Compound  Symmetry  Case  expt.  Theory  Remark  V/N [Å³ per atom]
C4GePb5  P3m1  under 3 GPa pressure  -  CHGNet 0.3.0 (machine-learned potential)  doubtful: it relaxed to a cell whose proportions differ from the given one's by over 8%  20.4
B2 TiRu  Pm-3m  -  volume = 14.47 Å³/atom (diffraction)  PET-MAD-S 1.6 (machine-learned potential)  -  14.5